Simulation summary

the learned potential PET-MAD, at its own relaxed structure and not DFT's predicts that TaSiO4 [I41/amd] has a volume after relaxation with a machine learning potential of 10.45 A^3/atom, a MLIP formation energy (MLIP-relaxed structures) of -2.775 eV/atom and a MLIP energy above competing phases (MLIP-relaxed structures) of 195 meV atom⁻¹.

the learned potential PET-MAD, at its own relaxed structure and not DFT's predicts that Ag2SeO3 [P-1] has a volume after relaxation with a machine learning potential of 15.13 A^3/atom, a MLIP formation energy (MLIP-relaxed structures) of -0.533 eV/atom and a MLIP energy above competing phases (MLIP-relaxed structures) of 24 meV atom⁻¹. When Ag2SeO3 (P21/c) is measured, the volume is 14.53 Å³/atom (diffraction) and the formation enthalpy is -365 kJ/mol.

the learned potential PET-MAD, at its own relaxed structure and not DFT's predicts that ScAuMgSiS$_{4}$ [C2/m, No. 12] has a volume after relaxation with a machine learning potential of 24.54 A^3/atom, a MLIP formation energy (MLIP-relaxed structures) of -1.176 eV/atom and a MLIP energy above competing phases (MLIP-relaxed structures) of 164 meV atom⁻¹.

the learned potential PET-MAD, at its own relaxed structure and not DFT's gives SbSe3 [P21] a volume after relaxation with a machine learning potential of 31.42 A^3/atom, a MLIP formation energy (MLIP-relaxed structures) of -0.122 eV/atom and a MLIP energy above competing phases (MLIP-relaxed structures) of 55 meV atom⁻¹.

the learned potential PET-MAD, at its own relaxed structure and not DFT's gives Bi2IrO6 [P312, #149] a volume after relaxation with a machine learning potential of 13.95 A^3/atom, a MLIP formation energy (MLIP-relaxed structures) of -1.009 eV/atom and a MLIP energy above competing phases (MLIP-relaxed structures) of 59 meV atom⁻¹.

the learned potential PET-MAD, at its own relaxed structure and not DFT's predicts that HfMo [Imma] has a volume after relaxation with a machine learning potential of 18.51 A^3/atom, a MLIP formation energy (MLIP-relaxed structures) of -0.122 eV/atom and a MLIP energy above competing phases (MLIP-relaxed structures) of 0.0 meV atom⁻¹.

the learned potential PET-MAD, at its own relaxed structure and not DFT's predicts that Zr$_{6}$N$_{7}$ [P$\bar{4}$m2, No. 115] has a volume after relaxation with a machine learning potential of 12.26 A^3/atom, a MLIP formation energy (MLIP-relaxed structures) of -1.807 eV/atom and a MLIP energy above competing phases (MLIP-relaxed structures) of 87 meV atom⁻¹.

the learned potential PET-OMATPES, at its own relaxed structure and not DFT's gives Cu2Ni2O5 [P21212] a volume after relaxation with a machine learning potential of 9.61 A^3/atom, a MLIP formation energy (MLIP-relaxed structures) of -0.879 eV/atom and a MLIP energy above competing phases (MLIP-relaxed structures) of 66 meV atom⁻¹.

the learned potential PET-MAD, at its own relaxed structure and not DFT's gives BaGe$_{2}$P$_{2}$ [P4$_{2}$mc, No. 105] a volume after relaxation with a machine learning potential of 25.07 A^3/atom, a MLIP formation energy (MLIP-relaxed structures) of -0.639 eV/atom and a MLIP energy above competing phases (MLIP-relaxed structures) of -14 meV atom⁻¹. In the lab, it shows a volume of 24.66 Å³/atom (diffraction).

the learned potential PET-OMATPES, at its own relaxed structure and not DFT's predicts that Ga$_{2}$Fe$_{2}$Ge [P$\bar{3}$m1, No. 164] has a volume after relaxation with a machine learning potential of 14.88 A^3/atom, a MLIP formation energy (MLIP-relaxed structures) of -0.003 eV/atom and a MLIP energy above competing phases (MLIP-relaxed structures) of 94 meV atom⁻¹.

the learned potential PET-MAD, at its own relaxed structure and not DFT's predicts that IrBaTe$_{3}$ [C2/m, No. 12] has a volume after relaxation with a machine learning potential of 29.86 A^3/atom, a MLIP formation energy (MLIP-relaxed structures) of -0.940 eV/atom and a MLIP energy above competing phases (MLIP-relaxed structures) of 139 meV atom⁻¹.

the learned potential PET-MAD, at its own relaxed structure and not DFT's gives MgSi [P2$_{1}$/m, No. 11] a volume after relaxation with a machine learning potential of 18.61 A^3/atom, a MLIP formation energy (MLIP-relaxed structures) of -0.040 eV/atom and a MLIP energy above competing phases (MLIP-relaxed structures) of 116 meV atom⁻¹.

the learned potential PET-MAD, at its own relaxed structure and not DFT's predicts that CuBaC$_{2}$ [P4/mmm, No. 123] has a volume after relaxation with a machine learning potential of 21.49 A^3/atom, a MLIP formation energy (MLIP-relaxed structures) of -0.042 eV/atom and a MLIP energy above competing phases (MLIP-relaxed structures) of 84 meV atom⁻¹.

the learned potential PET-OMATPES, at its own relaxed structure and not DFT's gives Co$_{2}$LaF$_{7}$ [P4$_{1}$2$_{1}$2, No. 92] a volume after relaxation with a machine learning potential of 13.62 A^3/atom, a MLIP formation energy (MLIP-relaxed structures) of -2.960 eV/atom and a MLIP energy above competing phases (MLIP-relaxed structures) of 203 meV atom⁻¹.

the learned potential PET-MAD, at its own relaxed structure and not DFT's gives Ba2C3 [C2/m] a volume after relaxation with a machine learning potential of 20.49 A^3/atom, a MLIP formation energy (MLIP-relaxed structures) of -0.130 eV/atom and a MLIP energy above competing phases (MLIP-relaxed structures) of 40 meV atom⁻¹.

the learned potential PET-MAD, at its own relaxed structure and not DFT's predicts that Si$_{4}$B$_{5}$ [C2, No. 5] has a volume after relaxation with a machine learning potential of 12.88 A^3/atom, a MLIP formation energy (MLIP-relaxed structures) of 0.088 eV/atom and a MLIP energy above competing phases (MLIP-relaxed structures) of 119 meV atom⁻¹.

the learned potential PET-MAD, at its own relaxed structure and not DFT's predicts that titanium(II) selenide [P4/nmm, No. 129] has a volume after relaxation with a machine learning potential of 24.72 A^3/atom, a MLIP formation energy (MLIP-relaxed structures) of -0.990 eV/atom and a MLIP energy above competing phases (MLIP-relaxed structures) of 317 meV atom⁻¹. In the lab, TiSe (P63/mmc) shows a volume of 17.06 Å³/atom (diffraction). In the lab, TiSe (phase not stated) shows a formation enthalpy of -1.15 eV/atom (298.15 K, provisional value, uncertainty 42 kJ/mol, phase homogeneity range uncertain, calorimetry).

the learned potential PET-MAD, at its own relaxed structure and not DFT's predicts that Nb$_{9}$Hf$_{8}$Si$_{17}$ [P2$_{1}$/c, No. 14] has a volume after relaxation with a machine learning potential of 16.32 A^3/atom, a MLIP formation energy (MLIP-relaxed structures) of -0.711 eV/atom and a MLIP energy above competing phases (MLIP-relaxed structures) of 92 meV atom⁻¹.

the learned potential PET-OMATPES, at its own relaxed structure and not DFT's gives SnAgCoGe$_{2}$ [P1, No. 1] a volume after relaxation with a machine learning potential of 19.70 A^3/atom, a MLIP formation energy (MLIP-relaxed structures) of 0.048 eV/atom and a MLIP energy above competing phases (MLIP-relaxed structures) of 90 meV atom⁻¹.

the learned potential PET-OMATPES, at its own relaxed structure and not DFT's gives WCo$_{3}$N$_{5}$ [P3, No. 143] a volume after relaxation with a machine learning potential of 17.10 A^3/atom, a MLIP formation energy (MLIP-relaxed structures) of -0.013 eV/atom and a MLIP energy above competing phases (MLIP-relaxed structures) of 132 meV atom⁻¹.

the learned potential PET-MAD, at its own relaxed structure and not DFT's predicts that trizirconium tetranitride [I4/mmm, No. 139] has a volume after relaxation with a machine learning potential of 13.04 A^3/atom, a MLIP formation energy (MLIP-relaxed structures) of -1.616 eV/atom and a MLIP energy above competing phases (MLIP-relaxed structures) of 209 meV atom⁻¹. In experiments on Zr3N4 (I-43d), the volume is 10.94 Å³/atom (diffraction).

the learned potential PET-MAD, at its own relaxed structure and not DFT's predicts that Y3C4 [P-1] has a volume after relaxation with a machine learning potential of 15.04 A^3/atom, a MLIP formation energy (MLIP-relaxed structures) of -0.473 eV/atom and a MLIP energy above competing phases (MLIP-relaxed structures) of 18 meV atom⁻¹.

the learned potential PET-MAD, at its own relaxed structure and not DFT's gives SnSb [P63/mmc] a volume after relaxation with a machine learning potential of 29.37 A^3/atom, a MLIP formation energy (MLIP-relaxed structures) of 0.100 eV/atom and a MLIP energy above competing phases (MLIP-relaxed structures) of 100 meV atom⁻¹. Measurements on SnSb (Fm-3m) find a volume of 28.79 Å³/atom (diffraction).

the learned potential PET-MAD, at its own relaxed structure and not DFT's gives Al$_{21}$Si$_{16}$ [P$\bar{3}$, No. 147] a volume after relaxation with a machine learning potential of 17.78 A^3/atom, a MLIP formation energy (MLIP-relaxed structures) of 0.076 eV/atom and a MLIP energy above competing phases (MLIP-relaxed structures) of 76 meV atom⁻¹.

the learned potential PET-MAD, at its own relaxed structure and not DFT's predicts that MoBi$_{2}$O$_{6}$ [P2/c, No. 13] has a volume after relaxation with a machine learning potential of 15.08 A^3/atom, a MLIP formation energy (MLIP-relaxed structures) of -1.654 eV/atom and a MLIP energy above competing phases (MLIP-relaxed structures) of 94 meV atom⁻¹. When MoBi2O6 (Pca21) is measured, the volume is 13.62 Å³/atom (diffraction).

the learned potential PET-MAD, at its own relaxed structure and not DFT's predicts that tantalum trisulphide [P2$_{1}$/m, No. 11] has a volume after relaxation with a machine learning potential of 18.46 A^3/atom, a MLIP formation energy (MLIP-relaxed structures) of -0.906 eV/atom and a MLIP energy above competing phases (MLIP-relaxed structures) of 46 meV atom⁻¹. Experiment gives TaS3 (C2/m) a volume of 19.46 Å³/atom (293 K, diffraction).

the learned potential PET-MAD, at its own relaxed structure and not DFT's predicts that Ru$_{9}$Ti$_{18}$Si$_{8}$ [P$\bar{3}$1m, No. 162] has a volume after relaxation with a machine learning potential of 14.90 A^3/atom, a MLIP formation energy (MLIP-relaxed structures) of -0.811 eV/atom and a MLIP energy above competing phases (MLIP-relaxed structures) of 44 meV atom⁻¹.

the learned potential PET-MAD, at its own relaxed structure and not DFT's predicts that Mo$_{2}$Se$_{3}$ [P$\bar{1}$, No. 2] has a volume after relaxation with a machine learning potential of 19.96 A^3/atom, a MLIP formation energy (MLIP-relaxed structures) of -0.546 eV/atom and a MLIP energy above competing phases (MLIP-relaxed structures) of 133 meV atom⁻¹.

the learned potential PET-MAD, at its own relaxed structure and not DFT's predicts that AlY$_{3}$ [Pm$\bar{3}$m, No. 221] has a volume after relaxation with a machine learning potential of 27.25 A^3/atom, a MLIP formation energy (MLIP-relaxed structures) of -0.202 eV/atom and a MLIP energy above competing phases (MLIP-relaxed structures) of 64 meV atom⁻¹.

the learned potential PET-MAD, at its own relaxed structure and not DFT's gives ZrAs$_{2}$Se$_{5}$ [P$\bar{1}$, No. 2] a volume after relaxation with a machine learning potential of 27.79 A^3/atom, a MLIP formation energy (MLIP-relaxed structures) of -0.671 eV/atom and a MLIP energy above competing phases (MLIP-relaxed structures) of 11 meV atom⁻¹.

the learned potential PET-MAD, at its own relaxed structure and not DFT's predicts that SnInNb$_{2}$ [P4mm, No. 99] has a volume after relaxation with a machine learning potential of 20.19 A^3/atom, a MLIP formation energy (MLIP-relaxed structures) of -0.041 eV/atom and a MLIP energy above competing phases (MLIP-relaxed structures) of 137 meV atom⁻¹.

the learned potential PET-MAD, at its own relaxed structure and not DFT's predicts that zinc silicon diarsenide [P$\bar{4}$m2, No. 115] has a volume after relaxation with a machine learning potential of 21.52 A^3/atom, a MLIP formation energy (MLIP-relaxed structures) of -0.242 eV/atom and a MLIP energy above competing phases (MLIP-relaxed structures) of 35 meV atom⁻¹. Experiment gives ZnSiAs2 (I-42d) a formation enthalpy of -92.9 kJ/mol.